Computed values

PbSnO3 (space group Pm-3m), on the lattice of PbTiO3 by PET-OMat-S (machine-learned potential) -> compression modulus 245 GPa
CoCu₂Al (space group R3m) by PET-OMat-S (machine-learned potential) -> compression modulus 135 GPa
wurtzite lithium bromide by PET-OMAD-S+D3(BJ) (machine-learned potential) -> compression modulus 23 GPa [experiment: LiBr (Fm-3m): bulk modulus 23.8 GPa]
anti-La2O3-type Mg₃Sb₂ by DFT-PBEsol -> compression modulus 45 GPa [experiment: bulk modulus 36.4 GPa (resonant ultrasound spectroscopy)]
hcp palladium by PET-MAD-S 1.6 (machine-learned potential) -> compression modulus 169 GPa [experiment: Pd (phase not stated): bulk modulus 192.3 GPa (280 K, cubic, from single-crystal elastic constants)]
RhAl₃ (space group Pm3̄m) by DFT-PBEsol -> compression modulus 146 GPa
γ-copper(I) bromide by DFT-PBEsol (remark: doubtful) -> compression modulus 60 GPa [experiment: bulk modulus 38.7 GPa]
Al₃NPAs (space group Cm) by MACE-MPA-0 (machine-learned potential) -> compression modulus 94 GPa
TiAl₃N₄ (space group P4̄3m) by SevenNet-l3i5 (machine-learned potential) -> compression modulus 153 GPa
CrFeAs2 (space group P-3m1) by MACE-MPA-0 (machine-learned potential) (remark: doubtful: it relaxed to a cell whose proportions differ from the given one's by over 8%) -> compression modulus 89 GPa
PtCdInZn (space group P4mm) by MACE-MPA-0 (machine-learned potential) -> compression modulus 86 GPa
CsO3Cl (space group R3m), on the lattice of RbO3Cl by DFT-PBEsol -> compression modulus 27 GPa